Calculated properties

MgCd2Hg2Se5 (I-4m2), -1.2% uniaxial strain along [110]
functional: MACE-MPA-0 (machine-learned potential)
remark: without LO-TO splitting
highest-frequency Γ mode without LO–TO splitting: 272 cm⁻¹

Al₃NbO₇ (Cmcm)
functional: B3LYP
remark: without LO-TO splitting
highest-frequency Γ mode without LO–TO splitting: 1114 cm⁻¹

Ga₂AlP₂As (P3m1)
functional: PBEsol+D3(BJ)
remark: without LO-TO splitting
highest-frequency Γ mode without LO–TO splitting: 448 cm⁻¹

CoPt₈ (I4/mmm), biaxially strained by -0.75% in the (001) plane
functional: SevenNet-0 (machine-learned potential)
remark: without LO-TO splitting
highest-frequency Γ mode without LO–TO splitting: 153 cm⁻¹

Pb₄SnSTe₄ (R-3m), biaxially strained by -1% in the (10-10) plane
functional: PET-OMAD-S (machine-learned potential)
remark: without LO-TO splitting
highest-frequency Γ mode without LO–TO splitting: 184 cm⁻¹

GaAl₂N₂P (Cm), biaxially strained by -1.2% in the (100) plane
functional: r2SCAN meta-GGA
remark: without LO-TO splitting
highest-frequency Γ mode without LO–TO splitting: 699 cm⁻¹

Ag₅Sn (R32), (10-10)-plane biaxial strain: +3.6%, cell clamped out of plane
functional: GGA-PBEsol
remark: without LO-TO splitting
highest-frequency Γ mode without LO–TO splitting: 131 cm⁻¹

CdI2-type HfSe₂, -0.5% [0001] uniaxial strain
functional: rev-vdW-DF2
remark: without LO-TO splitting
highest-frequency Γ mode without LO–TO splitting: 215 cm⁻¹

CaCd₃Zn (I4mm)
functional: SevenNet-0 (machine-learned potential)
remark: without LO-TO splitting
highest-frequency Γ mode without LO–TO splitting: 180 cm⁻¹

Hf₂CuRh (P4/mmm)
functional: PET-OMat-S (machine-learned potential)
remark: without LO-TO splitting
highest-frequency Γ mode without LO–TO splitting: 149 cm⁻¹

SnO2 (I-4)
functional: r2SCAN meta-GGA
remark: without LO-TO splitting
highest-frequency Γ mode without LO–TO splitting: 855 cm⁻¹
observed: SnO2 (P42/mnm): highest zone-centre phonon = 781 cm⁻¹ (Raman)

ZrRuNiIn (F-43m)
functional: HSE06 hybrid DFT
remark: without LO-TO splitting
highest-frequency Γ mode without LO–TO splitting: 197 cm⁻¹

ZnSnCl6 (R-3)
functional: SevenNet-l3i5 (machine-learned potential)
remark: without LO-TO splitting
highest-frequency Γ mode without LO–TO splitting: 291 cm⁻¹

ZnRhF6 (R-3)
functional: r2SCAN meta-GGA
remark: without LO-TO splitting
highest-frequency Γ mode without LO–TO splitting: 613 cm⁻¹

RhIn2 (Cmc21), +3% uniaxial strain along [001], other dimensions held
functional: GGA-PBEsol
remark: without LO-TO splitting
highest-frequency Γ mode without LO–TO splitting: 213 cm⁻¹

K₂TlPO₄ (I-42m)
functional: HSE06 hybrid DFT
remark: without LO-TO splitting
highest-frequency Γ mode without LO–TO splitting: 992 cm⁻¹

SrZnAsF (P4/nmm)
functional: GGA-PBEsol
remark: without LO-TO splitting
highest-frequency Γ mode without LO–TO splitting: 293 cm⁻¹

FeIn3 (P42/mnm)
functional: GGA-PBEsol
remark: without LO-TO splitting
highest-frequency Γ mode without LO–TO splitting: 266 cm⁻¹

Si₅GeSn₄ (R3m), pressurized to 4 GPa
functional: MACE-MPA-0 (machine-learned potential)
remark: without LO-TO splitting
highest-frequency Γ mode without LO–TO splitting: 443 cm⁻¹

Ti₂Sn (I4/mmm)
functional: r2SCAN meta-GGA
remark: without LO-TO splitting
highest-frequency Γ mode without LO–TO splitting: 268 cm⁻¹

AgTaSe₃ (Cmcm)
functional: GGA-PBEsol
remark: without LO-TO splitting
highest-frequency Γ mode without LO–TO splitting: 247 cm⁻¹

In₄PAsSb₂ (Pmm2), pressurized to 6 GPa
functional: GGA-PBEsol
remark: without LO-TO splitting
highest-frequency Γ mode without LO–TO splitting: 326 cm⁻¹

In3GaAs4 (Pmm2)
functional: DFT-LDA
remark: without LO-TO splitting
highest-frequency Γ mode without LO–TO splitting: 250 cm⁻¹

Si4GeSn3 (P2), +2.4% uniaxial strain along [001], other dimensions held
functional: GFN1-xTB (tight binding)
remark: without LO-TO splitting
highest-frequency Γ mode without LO–TO splitting: 435 cm⁻¹

hexagonal perovskite Ba₅Ta₄O₁₅, under uniaxial strain of +1.6% in the [1-100] direction, other dimensions fixed
functional: r2SCAN meta-GGA
remark: without LO-TO splitting
highest-frequency Γ mode without LO–TO splitting: 854 cm⁻¹

PbGe₄S₂Se₃ (R3m)
functional: GGA-PBEsol
remark: without LO-TO splitting
highest-frequency Γ mode without LO–TO splitting: 238 cm⁻¹

TaSi2 (Fddd), +2.25% shear strain between [100] and [001]
functional: r2SCAN meta-GGA
remark: without LO-TO splitting
highest-frequency Γ mode without LO–TO splitting: 443 cm⁻¹

OsGaIn (I4mm)
functional: GGA-PBEsol
remark: without LO-TO splitting
highest-frequency Γ mode without LO–TO splitting: 230 cm⁻¹

WCo (Pmma), (001)-plane biaxial strain: +1.5%, cell clamped out of plane
functional: r2SCAN meta-GGA
remark: without LO-TO splitting
highest-frequency Γ mode without LO–TO splitting: 256 cm⁻¹

CdSnS₃ (R-3)
functional: r2SCAN+D3(BJ)
remark: without LO-TO splitting
highest-frequency Γ mode without LO–TO splitting: 348 cm⁻¹

Ti₂VSn (Ama2)
functional: MACE-MPA-0 (machine-learned potential)
remark: without LO-TO splitting
highest-frequency Γ mode without LO–TO splitting: 288 cm⁻¹

HfTi2Re (Immm)
functional: GGA-PBEsol
remark: without LO-TO splitting
highest-frequency Γ mode without LO–TO splitting: 254 cm⁻¹